Calculated properties

* (112̄0)-oriented PtCuAl₃ surface (#156), 4.2 Å thick film: DFT-LDA average DOS within approximately ±0.2 eV of the Fermi level 0.449 states/eV per atom
* CdZnGeO4 (Pmma): DFT (PBEsol) (remark: doubtful) harmonic mean of the directional hole effective masses 2.819 mₑ
* (110)-oriented rock-salt lithium chloride surface (#225), 3.6 Å thick film: RPBE calculated minimum direct energy gap 5.418 eV [experiment: bulk LiCl (Fm-3m): band gap = 9.5 eV (approximate, exciton absorption not clearly separated, optical absorption)]
* ordered Ga₁.₅Al₀.₅O₃ (#8): HSE06@PBE calculated band gap 4.50 eV [experiment: Ga1.5Al0.5O3 (alloy, monoclinic beta, C2/m): band gap = 5.15 eV (film, XPS energy loss onset)]
* ZrGaH₃ (#15), hydrogen-site nitrogen (next to 2 Ga, 2 H and 1 Zr), on 1 of 18 sublattice sites: DFT (PBE) (remark: doubtful: it includes the strain energy of another functional's geometry) substitution energy 0.70 eV
* In₂GaTe₃ (#71): DFT-LDA elastic-constant Debye temperature TD 195.1 K
* ScGaO₃ (#161): MS2 (remark: doubtful: it includes the strain energy of another functional's geometry) excess enthalpy over a mechanical mixture of R3̄c Sc₂O₃ and R3̄c Ga₂O₃ 28.10 meV per atom
* TlInBi2F8 (Cm): HSE06@PBE calculated band gap 4.25 eV
* Mo₆PtAl (#200): DFT (PBEsol) average DOS within approximately ±0.4 eV of the Fermi level 0.651 states/eV per atom
* (112̄0)-oriented ordered In₀.₂₅Al₀.₇₅N surface (#156), 8.0 Å thick film: HSEsol electron affinity χ 3.61 eV
* Au (gold) (#229), (110) surface plane, 11.7 Å thick film: DFT (PBEsol) (remark: doubtful: it includes the strain energy of another functional's geometry) surface energy per unit area 1.10 J m⁻² [experiment: Au (fcc, Fm-3m): mean surface energy = 1.4 J/m² (solid surface tension)]
* ZrSiN₂O (#8): MACE-MPA-0 (machine-learned potential) VRH shear modulus G 50.84 GPa, isotropic Young's modulus in the Voigt–Reuss–Hill (VRH) scheme 127.6 GPa, Γ-point frequency of the computational cell's topmost phonon branch 814.3 1/cm, Poisson's ratio (Hill) 0.255, vL (polycrystal) 6.493 km s⁻¹, transverse acoustic velocity vT in polycrystalline form 3.723 km s⁻¹
* CoSi2, (111) film, about 12 Å thick, with V for the outermost Si: DFT-LDA magnetic moment per atom 0.00 Bohr magnetons per atom
* CdCl2-type CoCl2 (R-3m), sheet, 2 layers: HSE06 hybrid DFT maximum site-projected spin moment 2.689 μ_B
* FePCl (#31), neutral iron self-interstitial, supercell of 24 atoms: DFT (PBEsol) total spin moment per cell 2 μ_B, maximum site-projected spin moment 1.460 μ_B
* CuAu-ordered In₀.₅Ga₀.₅Sb (#115), gallium-site ruthenium, on 1 of 8 sublattice sites: HSE06 hybrid DFT calculated ε(lowest unoccupied) − ε(highest occupied) 0.000 eV, total spin moment per cell 0.998 μ_B, maximum site-projected spin moment 0.045 μ_B
* Sb₂Te₃ (antimony tritelluride) (#166), neutral antimony vacancy, 35-atom supercell, Sb-rich conditions: DFT-LDA (remark: doubtful: it includes the strain energy of another functional's geometry) defect formation energy 1.36 eV
* Al2InGa3Sb6 (P31m), (10-10) surface, 6.6 Å film: HSE06 hybrid DFT electron affinity χ 4.34 eV
* brucite MgH₂O₂, 2D sheet, 2 monolayers: DFT-LDA ionisation energy 4.58 eV
* WGeSi, thin (001)-oriented layer, approximately 12 Å in thickness, {101}-oriented in the parent tetragonal frame, palladium in place of the outermost germanium: DFT-LDA work function φ 5.14 eV
* TaP (tantalum phosphide) (#187), (112̄0) surface plane, 11.5 Å thick film: r2SCAN meta-GGA (remark: doubtful: it includes the strain energy of another functional's geometry) surface energy per unit area 2.73 J m⁻²
* Ga2NAs (P3m1), (11-20) surface, 5.4 Å film: PBE+D3(BJ) (remark: doubtful: it includes the strain energy of another functional's geometry) surface energy per unit area 0.69 J m⁻²
* Hf3NbO8 (Pmm2), neutral O vacancy (site 6 of 6), 24-atom cell: DFT (PBE) (remark: doubtful) average DOS within approximately ±0.4 eV of the Fermi level 0.319 states/eV per atom
* TaSi3C4 (P3m1), (11-20) surface, 6.3 Å film: DFT (PBE) (remark: doubtful: it includes the strain energy of another functional's geometry) surface energy per unit area 2.13 J m⁻²
* Si₂CGe (#160): r2SCAN meta-GGA a 3.533 Å, unit cell dimension c 17.61 Å
* Ir₂PdNi₃Si₃ (#38): PET-OMat-S (machine-learned potential) bulk modulus 212 GPa
* (111)-oriented antifluorite lithium selenide surface, 13.7 Å thick film: PBEsol+D3 electron affinity χ 1.04 eV
* ordered Zr₀.₄Ti₀.₆N (#12), titanium-site lead (site 1 of 2), on 1 of 9 sublattice sites: DFT (PBE) a 10.47 Å, b 3.168 Å, unit cell dimension c 7.781 Å, average distance from the dopant site to its 6 nearest neighbors 2.422 Å, lattice volume change on a per-atom basis 4.811 %
* BaPbTi₂O₆ (#25): DFT (PBE) volume 13.9 A^3/atom
* (100)-oriented Ag₂CoSn surface (#129), 8.2 Å thick film: DFT (PBEsol) average DOS within approximately ±0.2 eV of the Fermi level 0.882 states/eV per atom
* CdZrP2 (P3m1), Hf substituting for Zr, 1 in 9: HSE06 hybrid DFT calculated maximum gap around the Fermi energy 0.379 eV, calculated ε(lowest unoccupied) − ε(highest occupied) 0.379 eV
* filled skutterudite LaRu₄P₁₂, ruthenium-site nickel, on 1 of 8 sublattice sites: vdW-DF-C09 average DOS within approximately ±0.4 eV of the Fermi level 0.148 states/eV per atom